Computed values

HSEsol run on CuGe2As3 [Cc], (010) surface, 11.9 Å film finished: surface energy per unit area = 0.77 J m⁻²
r2SCAN meta-GGA run on TiRuP [P31m], As at the P position (As_P) (next to 6 Ru and 3 Ti), 1/9 substitution finished: substitution energy = 1.11 eV
r2SCAN meta-GGA run on La4Al3GaO12 [P-1] (remark: doubtful) finished: hole effective mass m_h* harmonically averaged over directions = 1.552 m_e
rVV10 run on Ru2Co5Cu5 [P3m1] finished: mean density of states in a window of roughly ±0.4 eV centred on E_F = 0.913 states/eV per atom, spin polarization near the Fermi level = -21.20 %, highest spin magnetic moment among all atomic sites = 1.635 μB
r2SCAN+rVV10+SOC run on TiNbCo4Al2 [P-4m2], Zr at the Ti position (Zr_Ti), 1/4 substitution finished: mean density of states in a window of roughly ±0.4 eV centred on E_F = 0.760 states/eV per atom
OFR2 run on HfTi4NbN6 [Pm] finished: mean density of states in a window of roughly ±0.4 eV centred on E_F = 0.407 states/eV per atom
r2SCAN+D3(BJ)-ATM run on Sr2CuP2O8 [C2/m], (001) surface, 18.8 Å film (remark: not the ground state; doubtful: it includes the strain energy of another functional's geometry) finished: surface energy per unit area = 0.53 J m⁻²
r2SCAN meta-GGA run on PoSe3(001) [Im-3m], 17.6 Å thick (remark: doubtful: the k-mesh, or the interpolation on it, may be too coarse) finished: vacuum work function = 5.32 eV
r2SCAN meta-GGA run on Y3AgAl3Ge2 [P31m] finished: mean density of states in a window of roughly ±0.4 eV centred on E_F = 0.384 states/eV per atom
r2SCAN meta-GGA run on Mg5Bi(10-10) [R32], 8.0 Å thick finished: vacuum work function = 3.44 eV
r2SCAN meta-GGA run on AlIn3O4 [Amm2] finished: θ_D from elastic constants = 305.7 K
r2SCAN+rVV10 run on Mo3RuCo2Si3 [P3m1], (11-20) surface, 7.9 Å film (remark: doubtful: it includes the strain energy of another functional's geometry) finished: surface energy per unit area = 2.53 J m⁻²
HISS run on BaCuAs [I4_1md], P at the As position (P_As), 1/10 substitution finished: calculated width of the largest electronic gap close to E_F = 1.014 eV, calculated E_LUMO − E_HOMO = 1.014 eV
HISS run on PtNi3Cu2Al4 [P3m1] finished: calculated VBM–CBM gap = 0.00 eV
DFT (PBEsol) run on Cu2GeSSe2 [Cm], P at the S position (P_S), 1/6 substitution finished: substitution energy = 0.34 eV
r2SCAN meta-GGA run on Zr2AuAg [I4/mmm], Zn substituting for Ag, 1 in 8 finished: substitution energy = -0.46 eV
SG4 run on Ag4ZnIn2 [C2/m] finished: enthalpy of formation = 0.00 eV atom⁻¹
DFT-LDA run on BeCdSe2(100) [Pmn2_1], 11.7 Å thick finished: ionization potential (IP) = 6.04 eV
DFT (PBEsol) run on W4C3 [R-3m], neutral interstitial W (W_i), supercell size: 28 atoms, chemical potential limit: C-rich finished: defect formation enthalpy ΔH_f = 10.33 eV
MS0 run on Y2SiSe [I41/amd], (101) surface, 10.3 Å film finished: vacuum work function = 3.23 eV
MACE-MPA-0 (machine-learned potential) run on Zr2NbAu [P4/mmm] finished: enthalpy of formation = -0.29 eV atom⁻¹
r2SCAN+D3(BJ) run on CdAt2 [R-3m], 2D sheet, 1L finished: electron affinity = 3.68 eV
HSE06+D3(BJ) run on 2H epsilon-gallium(II) selenide finished: calculated width of the largest electronic gap close to E_F = 1.847 eV, calculated E_LUMO − E_HOMO = 1.847 eV [observed: band gap = 2.0 eV (300 K)]
r2SCAN meta-GGA run on NiCuAl2(110) [Fm-3m], 10.3 Å thick finished: ⟨d_NN⟩ = 2.476 Å, film thickness t from the outermost nuclear positions = 8.363 Å, shortest interatomic contact = 2.412 Å
r2SCAN+rVV10 run on BaRuP(100) [P4/nmm], 6.0 Å thick finished: mean density of states in a window of roughly ±0.2 eV centred on E_F = 0.749 states/eV per atom
HSE06 hybrid DFT run on HfNbIn(110) [I4mm], 7.5 Å thick finished: mean density of states in a window of roughly ±0.2 eV centred on E_F = 1.008 states/eV per atom
N12 run on Co3Cu2Al2 [R3m], (11-20) surface, 5.2 Å film finished: vacuum work function = 4.04 eV
r2SCAN+D4 run on K2TlPO4(100) [Imm2], 14.2 Å thick finished: surface energy per unit area = 0.55 J m⁻²
HSE12 run on Rb2ZrCl4Br2 [I4/m] finished: calculated smallest direct gap = 4.988 eV [observed: Rb2ZrCl4Br2 (alloy, Fm-3m): optical gap = 3.78 eV (optical band gap)]
PBEsol+U run on zinkosite (zinc sulphate), As at the O position (As_O) (site 2 of 3), doped with 6.25% arsenic finished: total magnetization of the cell = 1 μB, highest spin magnetic moment among all atomic sites = 0.284 μB
r2SCAN+D3(BJ) run on tin(IV) sulfide (SnS2) [I4_1/amd], Ru at the Sn position (Ru_Sn), 1/8 substitution finished: substitution energy = 0.86 eV
DFT-LDA run on Ge4Se3Te [P2_1/m] finished: conduction-band effective mass = 0.22 m_e